Simulation summary

We ran r2SCAN on the (0001) facet of neptunium(III) iodide (NpI₃) in P6₃/m (6.8 Å thick film) (remark: not the ground state) and found that its maximum spin magnetic moment on a single atom is 4.026 μ_B.
We ran vdW-DF2 on a free-standing 2D crystal of vanadium(IV) telluride (VTe₂) in R3m (1 ML) and found that its maximum spin magnetic moment on a single atom is 0.994 μ_B.
We ran AM05 on a free-standing 2D crystal of MnSn₂O₂Cl₂ and found that its maximum spin magnetic moment on a single atom is 4.535 μ_B.
When Ni2SiO4 in Fd-3m is calculated with LDA, the maximum spin magnetic moment on a single atom is 1.558 μ_B. Measurements on Ni2SiO4 (Pnma) find an ordered moment of 2.03 μB (for Ni, 2 K, neutron powder diffraction).
When a neutral boron-site vacancy in NaSr₃Be₃B₃O₉F₄ in R3m (46-atom simulation cell) is calculated with r2SCAN+D4, the maximum spin magnetic moment on a single atom is 0.849 μ_B.
We ran r2SCAN on a substitutional rhenium impurity at the zinc site in ecandrewsite (zinc metatitanate) (on 1 of 8 sublattice sites) (remark: doubtful) and found that its maximum spin magnetic moment on a single atom is 1.062 μ_B.
When Sr₃PbCu₂O₆ in C2 is calculated with vdW-DF-cx, the maximum spin magnetic moment on a single atom is 0.000 μ_B.
We ran r2SCAN on the (10-10) CdCo₂F₆ surface in P-31m (17.9 Å thick film) and found that its maximum spin magnetic moment on a single atom is 2.695 μ_B.
When the (110) TiPd₂Zn₃ surface in P4mm (9.0 Å thick film) is calculated with LDA, the maximum spin magnetic moment on a single atom is 0.003 μ_B.
When MgCeNi₄ in F-43m is calculated with PBEsol+SOC (remark: doubtful: the moment doesn't fit the electron count, so bands are partly filled on this k-mesh), the maximum spin magnetic moment on a single atom is 0.051 μ_B and the magnitude of the largest atomic orbital magnetic moment is 0.016 μ_B.
When Sr₂CrNbO₆ in C2/m is calculated with PBEsol (remark: not the ground state), the maximum spin magnetic moment on a single atom is 2.344 μ_B.
When Cr2Ag2SbS6 in C2/m is calculated with r2SCAN, the maximum spin magnetic moment on a single atom is 2.755 μ_B.
When a neutral carbon-on-nitrogen antisite defect in C₃N in Cmmm (32-atom simulation cell) is calculated with sX-LDA (remark: doubtful: differences from other cells or methods may come from unequal k-meshes, smearings or other settings), the maximum spin magnetic moment on a single atom is 0.000 μ_B.
We ran DD-r2SCANH on a neutral bromine-site vacancy (2-fold site) in tellurium(IV) bromide (TeBr₄) in C2/c (30-atom simulation cell) (remark: doubtful: differences from other cells or methods may come from unequal k-meshes, smearings or other settings) and found that its maximum spin magnetic moment on a single atom is 0.483 μ_B.
We ran rVV10 on a free-standing 2D crystal of chromium selenide bromide (CrSeBr) in P3m1 (3-layer-thick film) and found that its maximum spin magnetic moment on a single atom is 3.020 μ_B, its MAE per atom (> 0 for easy axis) is -0.014 meV/atom, its E_MCA/A of the film (> 0 for easy axis) is -0.175 mJ/m² and its m_L (most magnetic element) is 0.003 μ_B.
When La₃Cr₂N₆ in I4/mmm is calculated with HISS (remark: doubtful), the maximum spin magnetic moment on a single atom is 1.749 μ_B.